Formula  Space group  System  Method  Remark  Result  measured
BaVCl6  R-3  spins parallel  GGA-PBEsol  -  cell parameter a 8.999 Å; lattice parameter c 8.019 Å; D_calc 3.552 g cm⁻³; average nearest-neighbor distance ⟨dNN⟩ 2.409 Å  -
MgGeO3  Pbca  -0.75% biaxial strain in the (001) plane  HSE  -  cell parameter a 5.313 Å; b-axis lattice constant 18.72 Å; lattice parameter c 9.034 Å; D_calc 4.285 g cm⁻³; average nearest-neighbor distance ⟨dNN⟩ 1.786 Å; min. O–1NN distance 1.704 Å  MgGeO3 (Pbca): a = 18.815, b = 8.957, c = 5.343 Å (298 K, X-ray powder diffraction, on the paper's own axes); unstrained MgGeO3 (ilmenite, R-3): density = 4.97 g/cm³
CuCNS  P63mc  -0.8% uniaxial strain along [1-100]  GGA-PBEsol  -  cell parameter a 3.744 Å; lattice parameter c 10.87 Å; D_calc 3.043 g cm⁻³; average nearest-neighbor distance ⟨dNN⟩ 1.468 Å; min. N–1NN distance 1.175 Å; d_max from N to its first coordination shell 1.175 Å  unstrained CuCNS (β, 2H, P63mc): a = 3.856, c = 10.97 Å (single crystal, X-ray diffraction); unstrained CuCNS (phase not stated): density = 2.846 g/cm³
Zn2In2GaGe  P1  +0.8% biaxial strain in the (001) plane  r²SCAN  -  cell parameter a 4.095 Å; b-axis lattice constant 5.318 Å; lattice parameter c 6.273 Å; D_calc 6.920 g cm⁻³; average nearest-neighbor distance ⟨dNN⟩ 2.691 Å; min. Ga–1NN distance 2.674 Å  -
TiIn2AlO6  R3  -  r²SCAN  -  cell parameter a 5.254 Å; lattice parameter c 13.75 Å; D_calc 6.071 g cm⁻³; average nearest-neighbor distance ⟨dNN⟩ 1.978 Å; min. In–1NN distance 2.122 Å; d_max from In to its first coordination shell 2.309 Å  -
PdPtBi2O8  P2/m  -0.5% biaxial strain in the (100) plane  GGA-PBEsol  doubtful: the cell may not be fully relaxed  cell parameter a 4.820 Å; D_calc 9.130 g cm⁻³; average nearest-neighbor distance ⟨dNN⟩ 2.026 Å; min. O–1NN distance 1.965 Å; d_max from O to its first coordination shell 2.397 Å  -
CoNi4Al5  P3m1  at 2 GPa  GGA-PBEsol  -  cell parameter a 2.696 Å; lattice parameter c 19.56 Å; D_calc 5.782 g cm⁻³; average nearest-neighbor distance ⟨dNN⟩ 2.410 Å; min. Ni–1NN distance 2.392 Å; d_max from Ni to its first coordination shell 2.696 Å  -
Ba2LaCr3O8  P4/mmm  -  PBE+U  -  cell parameter a 4.013 Å; lattice parameter c 11.93 Å  -
chalcopyrite AgAlSe2  I-42d  -1.6% uniaxial strain along [110]  HSE  -  cell parameter a 5.956 Å; lattice parameter c 11.10 Å; D_calc 4.941 g cm⁻³; average nearest-neighbor distance ⟨dNN⟩ 2.459 Å; min. Ag–1NN distance 2.659 Å; d_max from Ag to its first coordination shell 2.666 Å  unstrained AgAlSe2 (chalcopyrite, I-42d): a = 5.968, c = 10.77 Å (298 K), density = 5.07 g/cm³ (X-ray)
Ta2V2Si4As3P  I4mm  -  r²SCAN  -  cell parameter a 4.851 Å; lattice parameter c 15.23 Å; D_calc 7.707 g cm⁻³; average nearest-neighbor distance ⟨dNN⟩ 2.545 Å  -
Sr2MgGa2As4  C2/m  -  r²SCAN  -  cell parameter a 15.61 Å; b-axis lattice constant 4.004 Å; lattice parameter c 7.332 Å; D_calc 4.896 g cm⁻³; average nearest-neighbor distance ⟨dNN⟩ 2.648 Å; β (conventional cell) 109.0 °  -
LiMgRh8Zn2Ga4  I4/mmm  -  r²SCAN  -  cell parameter a 5.976 Å; lattice parameter c 12.01 Å; D_calc 9.792 g cm⁻³; average nearest-neighbor distance ⟨dNN⟩ 2.583 Å  -